Computed values

According to PET-MAD-S 1.6 (machine-learned potential), intermetallic BaZnPb6 [#123] has a lowest zone-center optical phonon frequency (negative if imaginary) of 16.83 cm^-1.
At the r2SCAN level, TaTiNbW4Cr [#166] (R-3m order with 100% unlike pairs) shows a cell volume per atom of 15.8 Å³ per atom.
At the HSE06+D3 level, C6H10Cl4N4Pt [#2] shows a cell volume per atom of 12.8 Å³ per atom. Measurements on it find a volume of 12.15 Å³/atom (293 K, diffraction).
At the HSE06 level, the zinc nitride ZnN6 [#5] (+2.4% biaxial strain in the (010) plane, other dimensions held) shows a calculated direct gap E_g,dir of 5.219 eV, a hole eff. mass (directional harmonic avg.) of 2.120 m_e, a strain energy of 0.940 meV atom⁻¹ and a mean in-plane stress (negative in compression) of 0.787 GPa.
According to HSE06, the yttrium scandium aluminum nitride Y3Sc3Al2N8 [#160] has a formation energy of -1.65 eV atom⁻¹.
According to TASK, tialite (dialuminium titanium pentaoxide) (+2% uniaxial strain along [001], other dimensions held) has a hole eff. mass (directional harmonic avg.) of 1.132 m_e.
At the PBEsol level, intermetallic Nb2Ru5Ir [#47] shows a cell volume per atom of 14.3 Å³ per atom.
According to HSE06, bismuth(III) fluoride [#194] has a lattice constant a of 4.086 Å, a c of 7.166 Å, a density ρ of 8.525 g/cm³, a mean nearest-neighbor separation of 2.349 Å, a shortest center-to-vertex distance in the Bi coordination polyhedron of 2.345 Å and a maximum first-shell bond length around bismuth of 2.664 Å. In the lab, BiF3 (cubic, Fm-3m) shows a density of 8.3 g/cm³ (298 K).
At the PBEsol level, the lanthanum scandium phosphide LaScP2 [#166] shows a formation energy of -1.50 eV atom⁻¹.
According to LDA, Li2CdGeSe2Te2 [#42] (remark: doubtful: it includes the strain energy of another functional's geometry) has a formation energy of -0.56 eV atom⁻¹.
At the LDA level, AsOF [#9] (at 8 GPa) shows a calculated direct gap E_g,dir of 3.836 eV.
According to LDA, Re2Se3Te [P3m1] has a calculated bandgap energy of 0.00 eV.
At the WC level, the cadmium platinum oxide Cd2PtO4 [#65] shows a formation energy of -1.06 eV atom⁻¹.
According to HSE06, PbHfS3 [R-3] (+1.5% shear strain between [11-20] and [0001]) has a calculated bandgap energy of 1.83 eV.
According to r²SCAN-L, LiH3O2 [#12] (+0.75% biaxial strain in the (001) plane) has a hole eff. mass (directional harmonic avg.) of 3.563 m_e.
According to LDA, TiCo2Al [P4/mmm] has a D(E) averaged from about 0.2 eV below to about 0.2 eV above E_F of 0.722 states/eV per atom and a mean Fermi speed of 2.787 10⁵ m/s.
At the PBEsol+DMFT level, cobalt digermanide [#136] shows a maximum long-time d-shell magnetic moment in the paramagnetic phase of 0.164 μB, a highest instantaneous on-site magnetic moment of the d electrons of 1.346 μB and a m*/m_band of 1.260.
According to PET-OMat-S (machine-learned potential), the strontium cadmium sulfide Sr4CdS5 [#139] has a bulk elastic modulus of 50 GPa.
At the r2SCAN level, In3AlN3As [#6] (+1.2% biaxial strain in the (100) plane) shows a strain energy of 3.340 meV atom⁻¹ and a mean in-plane stress (negative in compression) of 2.700 GPa.
At the PBEsol+D3(BJ)-ATM level, Sr3Ta2TiO9 [P-3m1] (-0.8% uniaxial strain along [11-20]) shows a cell volume per atom of 12.4 Å³ per atom.
At the EAM (force field) level, intermetallic WCo5 [#65] (+2.4% biaxial strain in the (001) plane) (remark: doubtful: it relaxed to a cell whose proportions differ from the given one's by over 8%) shows a strain energy of 3.556 meV atom⁻¹ and a mean in-plane stress (negative in compression) of 1.045 GPa.
According to LDA, VCrMnGe [F-43m] (-3.6% uniaxial strain along [110]) has a magnetic moment of 0.00 Bohr magnetons per atom.
According to LDA, intermetallic IrCo5 [#189] (+2.4% shear strain between [1-100] and [0001]) has a magnetic moment of 1.09 Bohr magnetons per atom.
At the mBJ level, the magnesium vanadium oxide MgVO3 [#63] (+0.8% biaxial strain in the (100) plane) shows a highest spin magnetic moment among all atomic sites of 0.922 μB.